FOV [#166] | GGA-PBE | net spin moment 0.7 μB per atom
B4CoFe3 [#6], under uniaxial strain of -1% in the [001] direction | GGA-PBE | net spin moment 0.4 μB per atom
L10 AlMn | DFT-LDA | net spin moment 1.2 μB per atom
Co3Mn [#123], -2% isotropic strain within the (001) plane | GGA-PBEsol | net spin moment 2.0 μB per atom [observed: unstrained Co0.75Mn0.25 (alloy, Fm-3m): saturation moment per atom 0.5 μB (magnetisation)]